DFT results

We ran DFT (PBEsol) on ScPd2Ga (space group Fm-3m) and found that its mean density of states in a window of roughly ±0.2 eV centred on EF is 0.486 states/eV per atom and its avg. Fermi velocity vF is 6.217 10⁵ m/s.
We ran DFT (PBEsol) on Li2BrCl (space group P4/mmm) and found that its ρ_calc is 2.967 g/cm^3, its ⟨dNN⟩ is 2.621 Å, its mean Cl–neighbor distance (6 nearest neighbors) is 2.625 Å and its mean Br–neighbor distance (6 nearest neighbors) is 2.625 Å.
When LiMgAs (space group F-43m) is calculated with HSE06 hybrid DFT, the calculated E_gap is 1.96 eV.
We ran DFT (PBEsol) on LaScO3 (space group P-6m2) and found that its n∞ (orientational average) is 2.002. In the lab, LaScO3 (Pnma) shows a refractive index of 2.15 (film, ellipsometry at 400 nm).